Computed values

vdW-DF-cx predicts that half-Heusler CoSbZr (F$\bar{4}$3m) has a lattice constant a of 6.032 Å. Experimentally, it has a = 6.068 Å (MgAgAs type (half-Heusler)).
revPBE gives Re2C (P63/mmc) a lattice constant a of 2.865 Å and a lattice constant c of 9.920 Å. Measurements on it find a = 2.842, c = 9.858 Å (powder XRD).
r2SCAN gives Y-CsI$_3$Sn a lattice constant a of 10.600 Å, a lattice constant b of 4.775 Å and a lattice constant c of 17.922 Å. Experiment gives it a = 10.35, b = 4.763, c = 17.684 Å (300 K, X-ray diffraction, on the paper's own axes).
HSEsol gives MgO a lattice constant a of 4.174 Å. In the lab, it shows a = 4.211 Å (rock salt).
r2SCAN+D3 predicts that N$_8$Si$_5$Sr$_2$ (Pmn2$_1$) has a lattice constant a of 5.689 Å, a lattice constant b of 6.806 Å and a lattice constant c of 9.305 Å.
r2SCAN predicts that cristobalite-like BO$_4$P has a lattice constant a of 4.348 Å and a lattice constant c of 6.656 Å. When it is measured, a = 4.338, c = 6.651 Å (tetragonal, ordered low-cristobalite superstructure, 293 K, powder X-ray diffraction with LaB6 standard).
PBE0 gives AlB2-type B$_2$Hf a lattice constant a of 3.134 Å and a lattice constant c of 3.477 Å. In experiments on B2Hf (P6/mmm), a = 3.14, c = 3.47 Å (C32).
HSE06+D3 gives CoNb2O6 (Pbcn) (remark: D3 may have made this false) a lattice constant a of 14.051 Å, a lattice constant b of 5.689 Å and a lattice constant c of 5.002 Å. Measurements on it find a = 14.148, b = 5.712, c = 5.045 Å (diffraction, on the paper's own axes).
PBE0 predicts that Na2In2SiS6 (Cc) has a lattice constant a of 12.037 Å, a lattice constant b of 7.954 Å, a lattice constant c of 12.345 Å and a cell angle β of 108.12 degrees.
LAK gives Ag$_7$AsS$_6$ (P2$_1$3) a lattice constant a of 10.813 Å. In experiments on Ag7AsS6 (P213), a = 10.475 Å (diffraction).
r2SCAN gives HLi (Fm$\bar{3}$m) a lattice constant a of 4.006 Å. As measured, HLi (Fm-3m) has a = 4.08 Å (NaCl type, 298 K).
r2SCAN+D4 predicts that cotunnite-type CaH2 (Pnma) has a lattice constant a of 5.866 Å, a lattice constant b of 3.544 Å and a lattice constant c of 6.736 Å. In the lab, it shows a = 5.97, b = 3.602, c = 6.834 Å (150 K, diffraction, on the paper's own axes).
BEEF-vdW gives layered perovskite O$_4$RuSr$_2$ (I4/mmm) a lattice constant a of 3.909 Å and a lattice constant c of 12.963 Å. In the lab, O4RuSr2 (I4/mmm) shows a = 3.87, c = 12.74 Å (K2NiF4 type).
r2SCAN gives NiTa2O6 (P42/mnm) a lattice constant a of 4.728 Å and a lattice constant c of 9.085 Å. In experiments on NiTa2O6 (P42/mnm), a = 4.7, c = 9.1 Å (trirutile).
RPBE predicts that skutterudite CoP$_3$ has a lattice constant a of 7.770 Å. When it is measured, a = 7.707 Å.
PBE+D3 gives perovskite LaO$_3$Rh a lattice constant a of 5.809 Å, a lattice constant b of 7.883 Å and a lattice constant c of 5.472 Å. In the lab, it shows a = 5.7, b = 7.897, c = 5.524 Å (294 K, diffraction, on the paper's own axes).
HSE06 predicts that Sn$_3$Zr$_5$ (P6$_3$/mcm) has a lattice constant a of 8.490 Å and a lattice constant c of 5.772 Å. Measurements on it find a = 8.46, c = 5.78 Å (D8_8 type, single crystal, X-ray diffraction).
LAK gives W a lattice constant a of 3.200 Å. In the lab, W (Im-3m) shows a = 3.16 Å (bcc, pyrolytic deposit).
vdW-DF-cx predicts that Cu3Au-type Au$_3$Pd has a lattice constant a of 4.038 Å.
r2SCAN+rVV10 predicts that AlB2-type ScB2 (P6/mmm) has a lattice constant a of 3.139 Å and a lattice constant c of 3.519 Å. As measured, it has a = 3.146, c = 3.518 Å (hexagonal).
r2SCAN gives Co$_2$O$_4$Si (Pnma) a lattice constant a of 10.219 Å, a lattice constant b of 5.979 Å and a lattice constant c of 4.784 Å. As measured, it has a = 10.328, b = 6.019, c = 4.782 Å (diffraction, on the paper's own axes).
r2SCAN0 gives CInZr$_2$ MAX phase a lattice constant a of 3.351 Å and a lattice constant c of 14.977 Å. When it is measured, a = 3.34, c = 14.91 Å (MAX phase).
PBE0 predicts that Ti2Ag (I4/mmm) has a lattice constant a of 2.945 Å and a lattice constant c of 11.820 Å. In experiments on it, a = 2.95 Å (MoSi2 type (C11b)).
revPBE+D3 gives low-temperature GeS$_2$ (Fdd2) a lattice constant a of 11.716 Å, a lattice constant b of 22.388 Å and a lattice constant c of 6.727 Å. In experiments on it, a = 11.66, b = 22.34, c = 6.86 Å (diffraction, on the paper's own axes).
BEEF-vdW predicts that antifluorite Mg$_2$Si has a lattice constant a of 6.367 Å. In the lab, it shows a = 6.39 Å (β, cubic, precipitate phase in Al-Mg-Si alloys).
RPBE predicts that delafossite CuGaO$_2$ has a lattice constant a of 3.050 Å and a lattice constant c of 17.469 Å. In experiments on CuGaO2 (R-3m), a = 2.97, c = 17.17 Å (3-layer polytype, powder).
rev-vdW-DF2 predicts that H$_9$K$_2$Re (P$\bar{6}$2m) has a lattice constant a of 9.433 Å and a lattice constant c of 5.478 Å. Measurements on it find a = 9.607, c = 5.508 Å (hexagonal).
BEEF-vdW predicts that B2 AgLa has a lattice constant a of 3.863 Å. Experimentally, AgLa (Pm-3m) has a = 3.79 Å (CsCl type).
OFR2 predicts that AlF$_6$Na$_3$ (P2$_1$/c) has a lattice constant a of 5.358 Å, a lattice constant b of 5.583 Å, a lattice constant c of 9.353 Å and a cell angle β of 124.62 degrees. In experiments on AlF6Na3 (P21/c), a = 5.392, b = 5.601, c = 7.756 Å (monoclinic alpha phase, powder, 5 K, P21/n setting, neutron diffraction, on the paper's own axes).
BLYP gives tetragonal AuCl$_3$Cs perovskite (I4/mmm) a lattice constant a of 7.897 Å and a lattice constant c of 11.670 Å. In the lab, it shows a = 7.495, c = 10.88 Å (tetragonal distorted perovskite, powder X-ray diffraction).
revTPSS gives spinel Ag$_2$O$_4$W a lattice constant a of 9.336 Å. Experimentally, it has a = 9.335 Å (powder X-ray diffraction).
PBEsol gives delta-CsI$_3$Pb (Pnma) a lattice constant a of 10.406 Å, a lattice constant b of 4.759 Å and a lattice constant c of 17.668 Å. When it is measured, a = 10.455, b = 4.801, c = 17.773 Å (powder X-ray diffraction, on the paper's own axes).